Task: estimate the ωB97X result for cubic strontium hexafluorozirconate (SrZrF₆) (Fm3̄m, #225).
Answer: calculated min. direct gap 14.15 eV

Task: estimate the PBEsol result for trigonal SrCoGaO₆ (P3̄1c, #163).
Answer: volume per atom 12.8 Å^3/atom

Q: What does r2SCAN give for rhombohedral PtHgF₆ (R3̄, #148) (remark: doubtful: two programs disagree under PBEsol)?
A: The transverse sound velocity vt of the polycrystalline aggregate is 1.226 km/s and the ΘD (elastic) is 170.2 K.

Q: What does PBEsol give for CaPb2O5 (P-1)?
A: The median optical transition energy is 4.255 eV.

Task: estimate the PBEsol+DMFT result for HfZrIr2Co2Tl2 (P-4m2).
Answer: maximum PM-phase persistent d-shell moment 0.855 μB, maximum short-time (τ = 0) d-shell moment 1.568 μB and effective mass enhancement 2.553

Task: estimate the HSE06+D3 result for C10H10F6IN2P (C2/m).
Answer: calculated energy band gap 4.74 eV

Task: estimate the SevenNet-l3i5 (machine-learned potential) result for MgLaAu2Zn2 (C2/m).
Answer: compression modulus 75 GPa

Task: estimate the PET-OMAD-S (machine-learned potential) result for monoclinic Zr₃In₂S₆ (C2/m, #12) (-0.75% biaxial strain in the (010) plane).
Answer: volume per atom 22.4 Å^3/atom

Q: What does r²SCAN+D3(BJ) give for orthorhombic Si₂H₆Cl₅SeTa (Cmc2₁, #36)?
A: The hole effective mass (harmonic mean over directions) is 4.342 m₀.

Q: What does HSE06 give for Ta12RhAuSb2 (Pmm2) (+1.6% biaxial strain in the (001) plane)?
A: The volume per atom is 18.2 Å^3/atom.

Q: What does PBEsol give for tetragonal Co₄Ga (I4/m, #87) (-3.6% biaxial strain in the (001) plane)?
A: The volume per atom is 10.5 Å^3/atom.

Task: estimate the PBEsol result for AgNiCuAl (Pmmm).
Answer: calculated energy band gap 0.00 eV

Task: estimate the HSE06 result for orthorhombic Ta₃Ag (Cmmm, #65) (at 8 GPa).
Answer: electronic density of states near the Fermi level (within about 0.2 eV) 0.580 states/eV per atom and Fermi velocity averaged over the Fermi surface 4.988 10⁵ m/s

Task: estimate the PET-OMat-S (machine-learned potential) result for hexagonal Co₃Ni (P6̄m2, #187).
Answer: formation energy per atom 0.00 eV/atom

Q: What does MACE-MPA-0 (machine-learned potential) give for orthorhombic NbCu₂Al₆ (Fmmm, #69) (remark: without LO-TO splitting)?
A: The ω_max(Γ) is 351 cm^-1.

Task: estimate the HSE06 result for tetragonal AgNaIn₂Se₄ (I4̄2m, #121).
Answer: calculated min. direct gap 1.387 eV and hole effective mass (harmonic mean over directions) 0.455 m₀

Q: What does HSE06+D3 give for monoclinic C₄H₇BrClNS₂ (Cc, #9) (at 0.5 GPa)?
A: The calculated min. direct gap is 3.594 eV.

Q: What does r2SCAN give for tetragonal RuTi₄Al₅ (P4/mmm, #123)?
A: The formation energy per atom is -0.49 eV/atom.

Task: estimate the r2SCAN result for rhombohedral Be₂BO₃H (R3̄c, #167) (+1.5% biaxial strain in the (0001) plane).
Answer: hole effective mass (harmonic mean over directions) 1.510 m₀, E_strain 5.168 meV atom⁻¹ and mean in-plane stress (negative in compression) 6.025 GPa

Q: What does PBEsol give for Sc3Hf2TaRu6 (Cmmm)?
A: The compression modulus is 192 GPa.

Q: What does PBEsol give for monoclinic MoWPt₄ (C2/m, #12) (-0.8% biaxial strain in the (100) plane)?
A: The electronic density of states near the Fermi level (within about 0.2 eV) is 0.555 states/eV per atom, the E_strain is 3.980 meV atom⁻¹ and the mean in-plane stress (negative in compression) is -5.428 GPa.

Q: What does optB88-vdW give for triclinic selenium(IV) oxide (SeO₂) (P1, #1)?
A: The polycrystalline shear modulus in the Voigt-Reuss-Hill approximation is 10.68 GPa, the Hill Young's modulus EH is 28.12 GPa and the Voigt-Reuss-Hill Poisson ratio ν_VRH is 0.317.

Task: estimate the HSE06 result for orthorhombic Cs₃Na₆SbAs₂O₁₂ (I222, #23).
Answer: volume per atom 17.5 Å^3/atom

Q: What does PBEsol give for hexagonal VScO₃ (P6₃/mmc, #194)?
A: The volume per atom is 11.4 Å^3/atom.

Task: estimate the HSE06 result for tetragonal TaPd₂Ni (I4/mmm, #139).
Answer: lowest optical-branch frequency at the BZ center (negative for an imaginary mode) 124.5 cm^-1

Task: estimate the PBEsol result for orthorhombic UFeS₃ (Cmcm, #63) (+1.6% uniaxial strain along [001]).
Answer: electronic density of states near the Fermi level (within about 0.2 eV) 1.377 states/eV per atom, spin polarization P close to the Fermi level 88.40 %, maximum spin magnetic moment on a single atom 1.648 μB, E_strain 1.616 meV atom⁻¹ and uniaxial stress (+ tensile, − compressive) 1.830 GPa

Q: What does optPBE-vdW give for monoclinic C₁₃H₉BrN₂O₂S (P2₁/c, #14)?
A: The electron band mass is 6.99 m₀.

Q: What does BLYP give for PtS (P42/m) (+0.75% shear strain between [100] and [001])?
A: The calculated energy band gap is 0.20 eV.
In experiments on unstrained PtS (P42/mmc), the optical gap is 0.8 eV (300 K, direct).

Q: What does LDA give for trigonal V₃S₂Te₄ (P3m1, #156)?
A: The net magnetization is 0.18 μ_B/atom.

Q: What does r2SCAN give for rhombohedral La₄Ti₃O₁₂ (R3̄, #148) (-2% biaxial strain in the (11-20) plane)?
A: The electron band mass is 1.44 m₀.

Q: What does r2SCAN give for LiNbO3-type TiNiO₃ (remark: not the ground state)?
A: The volume per atom is 10.0 Å^3/atom.
In experiments on TiNiO3 (R-3), the volume is 10.08 Å³/atom (diffraction).

Task: estimate the r²SCAN+rVV10 result for rhombohedral Zr₄NbN₅ (R3̄m, #166).
Answer: calculated energy band gap 0.00 eV